DFT (r2SCAN) run on ZnGaF5 (Immm, no. 71) finished: computed band gap = 4.77 eV
HSE12s run on Zr2Al3 (Fdd2, no. 43), -3% (001) biaxial strain finished: computed band gap = 0.00 eV
Hartree-Fock run on Cu4Sc4Se7S (Imm2, no. 44) finished: computed band gap = 8.72 eV
HSEsol run on BaIrPb (P4/nmm, no. 129) finished: computed band gap = 0.00 eV
TM run on indium nitride (F-43m, no. 216), under 5 GPa finished: computed band gap = 0.00 eV [measured: InN (zincblende, F-43m) at ambient pressure: band gap = 0.61 eV (direct)]
rVV10 run on C8H20AsLiO4 (C2/c), at 12 GPa finished: computed band gap = 0.00 eV
rVV10 run on W2VSnS8 (Imm2), -1.5% biaxial strain in the (010) plane finished: computed band gap = 0.00 eV
hybrid DFT (HSE06) run on hafnium disulfide, sheet finished: computed band gap = 2.16 eV
hybrid DFT (HSE06) run on Rb3KCu2As2 (Pm, no. 6), same cell size and shape as Rb3KCu2P2 finished: computed band gap = 1.90 eV
hybrid DFT (HSE06) run on In2GaAl2Sb5 (I-4m2, no. 119) finished: computed band gap = 0.97 eV
rMGGAC run on CaCu2O3 (Cmmm, no. 65) finished: computed band gap = 0.00 eV
hybrid DFT (HSE06) run on magnesium orthostannate (C2/m, no. 12), -0.75% axial strain in the [100] direction finished: computed band gap = 4.14 eV
r2SCANh run on PbN3Cl (P21/m) finished: computed band gap = 3.85 eV
DFT (PBEsol) run on Sn2Pb2SSe3 (P3m1, no. 156), under 1.5 GPa finished: computed band gap = 0.44 eV
DFT (r2SCAN) run on Mg4SiGe3P2As6 (P1), +0.75% uniaxial strain along [001] finished: computed band gap = 1.52 eV
vdW-DF-cx run on Ta3Hg (Pm-3n, no. 223) finished: computed band gap = 0.00 eV
hybrid DFT (HSE06) run on nickel(III) phosphate (I41md, no. 109) finished: computed band gap = 2.02 eV
N12 run on FeCo2Pt4Ni (P2/m), -1% biaxial strain in the (100) plane finished: computed band gap = 0.00 eV
mTASK run on double perovskite tricalcium tungstate, under 3 GPa finished: computed band gap = 4.40 eV [measured: Ca3WO6 (P21/c) at ambient pressure: band gap = 3.6 eV (powder, diffuse reflectance)]
PBE0@PBE run on Ca2AlSbO6 (Fm-3m, no. 225) finished: computed band gap = 5.30 eV
DFT (r2SCAN) run on Ni5Si (P-62m, no. 189), +2.25% strain along [11-20], no Poisson relaxation finished: computed band gap = 0.00 eV
hybrid DFT (HSE06) run on B7As3Sb4 (R3), -2.4% biaxial strain in the (0001) plane finished: computed band gap = 1.33 eV
hybrid DFT (HSE06) run on HfZrMoTiO8 (P222, no. 16), +1.6% axial strain in the [010] direction finished: computed band gap = 1.96 eV
PBEsol+DMFT run on PdCo2Pt5Ni2 (P2/m, no. 10), +1% axial strain in the [100] direction finished: computed band gap = 0.00 eV